Calculated properties

LDA gives HgF2 [Fm-3m] a volume per atom of 13.6 Å³ per atom. Experiment gives it a volume of 14.17 Å³/atom (diffraction).
r2SCAN gives CaCuPtSi2 [I-4m2] ((001)-plane biaxial strain: +2.4%) (remark: without LO-TO splitting) a maximum zone-center phonon frequency (no LO-TO splitting) of 394 1/cm.
LDA gives open-framework Si (Si24) [Cmcm] (-1% biaxial strain in the (010) plane) a lowest zone-centre optic mode frequency (negative when imaginary) of 50.81 1/cm.
optB86b-vdW+SOC predicts that Lu2TeH4 [R-3m] has a harmonic average of the effective mass of holes over crystal directions of 0.104 m_e.